{"formula": "La2Pd", "sg": "R-3m", "xc": "PBEsol", "density of states N(E) averaged over approximately E_F ± 0.4 eV [states/eV per atom]": 1.213}
{"formula": "RhPd3", "sg": "Pm-3m", "case": "V_{Pd}^×, 32-atom simulation cell", "xc": "BEEF-vdW", "density of states N(E) averaged over approximately E_F ± 0.4 eV [states/eV per atom]": 1.795}
{"formula": "pentavanadium octasulfide", "sg": "C2/m", "experiment": "ordered moment 1.5 μB (for V, neutron diffraction)", "xc": "PBEsol", "remark": "doubtful: the moment doesn't fit the electron count, so bands are partly filled on this k-mesh", "density of states N(E) averaged over approximately E_F ± 0.4 eV [states/eV per atom]": 0.662, "spin polarisation of the electronic states near the Fermi level [%]": 18.44, "maximum local spin moment [μ_B]": 1.361}
{"formula": "Cu8In3Sn", "sg": "Cm", "case": "neutral Cu vacancy (site 4 of 4), 36-atom cell", "xc": "LDA", "density of states N(E) averaged over approximately E_F ± 0.4 eV [states/eV per atom]": 0.263}
{"formula": "gold", "sg": "Fm-3m", "case": "Ca_{Au}, dopant: Ca, 6.25%", "xc": "PBEsol", "density of states N(E) averaged over approximately E_F ± 0.4 eV [states/eV per atom]": 0.301}
{"formula": "HfTa3V4C8", "sg": "Pm", "case": "Nb_{V} (site 2 of 4), 1-in-8 replacement", "xc": "HISS", "density of states N(E) averaged over approximately E_F ± 0.4 eV [states/eV per atom]": 0.302}
{"formula": "Sc4ZrNi2Bi", "sg": "Fmmm", "case": "Mg_{Bi}, 1-in-4 replacement", "xc": "HSE06", "density of states N(E) averaged over approximately E_F ± 0.4 eV [states/eV per atom]": 0.634}
{"formula": "ordered TaNiGe0.5Si0.5", "sg": "Pmc21", "xc": "optB88-vdW", "density of states N(E) averaged over approximately E_F ± 0.4 eV [states/eV per atom]": 0.564}
{"formula": "Pu2Ir3Rh3B4", "sg": "P6/mmm", "case": "Zr_{Pu} (next to 6 B, 2 Pu and 12 Rh), 1-in-4 replacement", "xc": "r2SCAN", "remark": "doubtful: it relaxed to a cell whose proportions differ from the given one's by over 8%", "density of states N(E) averaged over approximately E_F ± 0.4 eV [states/eV per atom]": 0.640, "spin polarisation of the electronic states near the Fermi level [%]": 56.53, "net spin magnetization integrated over the cell [μ_B]": 16.88, "maximum local spin moment [μ_B]": 4.934}
{"formula": "Sc5Se4S", "sg": "Immm", "xc": "r2SCAN", "density of states N(E) averaged over approximately E_F ± 0.4 eV [states/eV per atom]": 0.609}
{"formula": "V12IrRh3", "sg": "Fm-3", "xc": "PBEsol", "density of states N(E) averaged over approximately E_F ± 0.4 eV [states/eV per atom]": 0.920, "ΔE_mix vs. Pm-3n V3Ir and Pm-3n V3Rh [meV per atom]": 0.183}
{"formula": "ordered NbWS2.5Te1.5", "sg": "Pm", "xc": "rev-vdW-DF2", "density of states N(E) averaged over approximately E_F ± 0.4 eV [states/eV per atom]": 0.434}
{"formula": "TaMoS2Te2", "sg": "Pm", "xc": "OFR2", "density of states N(E) averaged over approximately E_F ± 0.4 eV [states/eV per atom]": 0.574}
{"formula": "Pt2PdZn4", "sg": "I4/mmm", "xc": "OFR2", "density of states N(E) averaged over approximately E_F ± 0.4 eV [states/eV per atom]": 0.287}
{"formula": "Ti6CuAl", "sg": "P-6m2", "case": "Ti_{i}^×, 24-atom simulation cell", "xc": "LDA", "density of states N(E) averaged over approximately E_F ± 0.4 eV [states/eV per atom]": 1.204}
{"formula": "ZrNbCGe", "sg": "P-3m1", "case": "Ge_{Nb}^×, 32-atom simulation cell", "xc": "SCAN", "density of states N(E) averaged over approximately E_F ± 0.4 eV [states/eV per atom]": 0.377}
{"formula": "YScNb3C4", "sg": "Cm", "xc": "HSE06", "density of states N(E) averaged over approximately E_F ± 0.4 eV [states/eV per atom]": 0.259}
{"formula": "Nb5WC3", "sg": "P3m1", "case": "Cr_{W}, 1-in-4 replacement", "xc": "r2SCAN", "density of states N(E) averaged over approximately E_F ± 0.4 eV [states/eV per atom]": 0.412}
{"formula": "Cu2PdSiTe4", "sg": "I-42m", "xc": "r2SCAN", "density of states N(E) averaged over approximately E_F ± 0.4 eV [states/eV per atom]": 0.522}
{"formula": "Hf3Ta2C5", "sg": "C2/m", "case": "Hf_{Ta}^×, 30-atom simulation cell", "xc": "HSE06", "density of states N(E) averaged over approximately E_F ± 0.4 eV [states/eV per atom]": 0.194}
{"formula": "YNiIn2", "sg": "Cmcm", "case": "Co_{Ni}, 1-in-8 replacement", "xc": "PBEsol", "density of states N(E) averaged over approximately E_F ± 0.4 eV [states/eV per atom]": 0.524}
{"formula": "MgMo2Si2", "sg": "P4/mbm", "case": "Ti_{Mo}, 1-in-12 replacement", "xc": "PBEsol", "density of states N(E) averaged over approximately E_F ± 0.4 eV [states/eV per atom]": 0.281}
{"formula": "NbNiGe", "sg": "Pnma", "xc": "LDA", "density of states N(E) averaged over approximately E_F ± 0.4 eV [states/eV per atom]": 0.628}
{"formula": "BaPd2GeAs", "sg": "I4/mmm", "xc": "HSE06", "density of states N(E) averaged over approximately E_F ± 0.4 eV [states/eV per atom]": 0.326}